Computed values

Crystal & Symmetry & System & Functional & Remark & Result & lab value \\
\hline
Co7SnO12 & No. 148 & - & PBE+U & - & lattice constant a 10.11 Å; lattice constant c 6.224 Å & - \\
Br2Cl3F3 & Cm & - & HSE06@PBE & - & calculated smallest direct gap 3.173 eV & - \\
BiTe & R-3m & +2.25% biaxial strain in the (0001) plane & GFN1-xTB (tight binding) & doubtful: it relaxed to a cell whose proportions differ from the given one's by over 8% & energy relative to the unstrained cell 4.928 meV/atom; mean in-plane stress, positive in tension 1.354 GPa & - \\
scandium & No. 191 & - & r2SCAN & - & transverse speed of sound in a polycrystal 3.230 km/s; elastic Debye temperature 367.3 K & Sc (P63/mmc): transverse speed of sound = 3.07 km/s, Debye temperature = 346 K (compiled low-temperature limit) \\